Simulation summary

* HfPt3S8 (space group P-3m1): rVV10 elastic modulus C13 23.68 GPa, elastic modulus C33 37.31 GPa, elastic modulus C44 18.85 GPa, Poisson's ratio (Voigt–Reuss–Hill average) 0.235
* calcium magnesium nitride (space group No. 164), under uniaxial strain of -2.25% in the [0001] direction: MN15-L theoretical minimum direct band gap 2.629 eV [expt.: unstrained CaMg2N2 (P-3m1): band gap 3.25 eV (powder, optical reflectance)]
* Li3AuSe2 (space group R-3c): ωB97X theoretical VBM–CBM gap 7.57 eV
* YNiBi (space group No. 194): PET-OMat-S (machine-learned potential) formation energy -0.51 eV/atom
* W2Se2STe (space group Cm): rVV10 formation energy -0.42 eV/atom
* ceria (CeO2) (space group No. 225), -1% equibiaxial strain in (001): r²SCAN crystal density 7.221 g cm⁻³, mean nearest-neighbour distance 2.343 angstrom, shortest O nearest-neighbour distance 2.343 angstrom, distance from oxygen to the furthest atom in its first coordination sphere 2.343 angstrom, perpendicular strain ε_⊥ along the (001) normal 0.603 % [expt.: unstrained CeO2 (cubic, Fm-3m): density 7.13 g/cm³ (polycrystal, 294 K)]
* BAl3P2As2 (space group No. 25): PBEsol wavenumber of the lowest-lying optical phonon at the Brillouin zone centre (negative if imaginary) 70.69 cm⁻¹
* Cs2VF4 (space group No. 139): HSE06 largest single-site spin moment (m_max) 2.440 μB
* Pb2CdSnTe4 (space group No. 160): optB88-vdW orientationally averaged effective hole mass (harmonic average) 0.310 m_0
* MgZn3TeSe3 (space group Pm): r²SCAN formation energy -0.90 eV/atom
* Pb4SnS3Te2 (space group Imm2): HSE06 atomic volume 29.8 Å3/atom
* ordered MgS0.25Te0.75 (space group No. 8), +2% equibiaxial strain in (001): PBEsol static dielectric constant ε_0 8.1
* As3PSe6 (space group Pm): r2SCAN+D3(BJ) (remark: doubtful: the gap is so narrow that the bands may be inverted) orientationally averaged effective hole mass (harmonic average) 0.428 m_0
* YLa2Ga3 (space group No. 123): MACE-MPA-0 (machine-learned potential) wavenumber of the lowest-lying optical phonon at the Brillouin zone centre (negative if imaginary) 58.66 cm⁻¹
* ScCu2Au2Sn (space group No. 44): r²SCAN atomic volume 17.2 Å3/atom
* LiCdPO4 (space group No. 82): r2SCAN0 theoretical minimum direct band gap 6.838 eV